Calculated properties

Compound	Space group	Case	Functional	Remark	Result	expt.
monoclinic Sb<sub>2</sub>O<sub>4</sub>Se	C2/m	at 6 gigapascals	PET-OMat-S (machine-learned potential)	-	volume 20.6 Å³/atom	-
weberite-type Y<sub>3</sub>TaO<sub>7</sub>	C222<sub>1</sub>	-	HSE06@PBE	-	calculated smallest direct gap 5.721 eV	-
orthorhombic BiOBr (bismuth oxybromide)	Pnma	-	r2SCAN meta-GGA	-	lattice constant a 7.400 Å; lattice constant b 3.913 Å; lattice constant c 9.299 Å; density 7.521 g/cm³; mean distance to the nearest neighbour 2.459 Å; shortest distance from Bi to its first shell of neighbours 2.155 Å	BiOBr (tetragonal, E0_1 type, P4/nmm): density 8.082 g/cm³
monoclinic ScAlO<sub>3</sub> (scandium aluminate)	Cm	+2% isotropic strain within the (100) plane	AM05	-	calculated smallest direct gap 4.107 eV	-
orthorhombic NaMnTlO<sub>3</sub>	Fddd	-	r2SCAN meta-GGA	-	largest spin moment on one atom 4.440 μB	-
orthorhombic AlB<sub>2</sub>N<sub>3</sub>	Amm2	-	rVV10	-	volume 10.6 Å³/atom	-
hexagonal CrSe (chromium(II) selenide)	P6<sub>3</sub>mc	-	DFT (PBEsol)	-	formation energy -0.01 eV/atom	-
orthorhombic FeSn<sub>2</sub> (iron distannide)	Fmmm	-	DFT (PBEsol)	-	volume 18.1 Å³/atom	FeSn2 (I4/mcm): volume 18.92 Å³/atom (295 K, diffraction)
B2 IrAl	Pm-3m	-	SevenNet-l3i5 (machine-learned potential)	-	volume 13.7 Å³/atom	-
HfO2	P42/nmc	-	DFT (PBE)	-	volume 11.2 Å³/atom	HfO2 (P21/c): volume 11.53 Å³/atom (diffraction)
rock-salt aluminum nitride	-	-	DFT-LDA	-	energy relative to the wurtzite structure 97.13 meV/atom	-
trigonal Al<sub>3</sub>P<sub>2</sub>As	P3m1	under biaxial strain of -3.6% in the (0001) plane, other dimensions fixed	HSE06@PBE	-	calculated band gap 1.66 eV	-
cubic ordered GaSb<sub>0.25</sub>As<sub>0.75</sub>	P-43m	-	HSEsol	-	calculated smallest direct gap 0.471 eV	GaSb0.25As0.75 (alloy, F-43m): band gap 1.08 eV (film, 300 K, photoemission)
cubic AgWO<sub>3</sub>	Pm-3m	-	PET-OMat-S (machine-learned potential)	-	volume 12.7 Å³/atom	-
B2 RuGa	Pm-3m	-	DFT (PBEsol)	without LO-TO splitting	highest zone-center phonon 223 cm-1	-
Tl3SbTe3	R3m	+6.75% shear strain between [0001] and [11-20]	GW (G0W0@PBEsol)	-	calculated smallest direct gap 0.437 eV	-